Simulation summary

ordered Hf0.5Ti0.5N [P4/mmm, tetragonal], pressure: 6 GPa by GGA-PBEsol (remark: without LO-TO splitting) -> highest Γ-point phonon frequency 596 1/cm
PbSiGe2 [R3m] by SevenNet-0 (machine-learned potential) (remark: doubtful: it relaxed to a cell whose proportions differ from the given one's by over 8%; without LO-TO splitting) -> highest Γ-point phonon frequency 336 1/cm
TiC2O6 [C222, orthorhombic] by optB88-vdW (remark: without LO-TO splitting) -> highest Γ-point phonon frequency 1211 1/cm
rock salt TiC by DFT-LDA (remark: without LO-TO splitting) -> highest Γ-point phonon frequency 552 1/cm
Al3Ga2InN6 [P3m1, trigonal] by r²SCAN (remark: without LO-TO splitting) -> highest Γ-point phonon frequency 838 1/cm
ordered CoGa0.5Al0.5 [P4/mmm, tetragonal], -0.8% (100) biaxial strain by optB88-vdW (remark: without LO-TO splitting) -> highest Γ-point phonon frequency 347 1/cm
ThZr2O6 [C2/m] by r²SCAN (remark: without LO-TO splitting) -> highest Γ-point phonon frequency 719 1/cm
NiSi [Pmmn, orthorhombic], under uniaxial strain of -1.5% in the [100] direction by r²SCAN (remark: without LO-TO splitting) -> highest Γ-point phonon frequency 419 1/cm; vs lab value: NiSi (Pnma): highest zone-centre phonon 398 cm⁻¹ (film, Raman scattering at room temperature)
NiZnTe2 [R3m] by SevenNet-0 (machine-learned potential) (remark: without LO-TO splitting) -> highest Γ-point phonon frequency 176 1/cm
Sn4PdCo [P4/mmm, tetragonal] by GGA-PBEsol (remark: without LO-TO splitting) -> highest Γ-point phonon frequency 187 1/cm
LiKTe [P4/nmm, tetragonal], +3% (001) biaxial strain by GGA-PBEsol (remark: without LO-TO splitting) -> highest Γ-point phonon frequency 321 1/cm
PbSn3Ga4 [I-42m, tetragonal] by GGA-PBEsol (remark: without LO-TO splitting) -> highest Γ-point phonon frequency 168 1/cm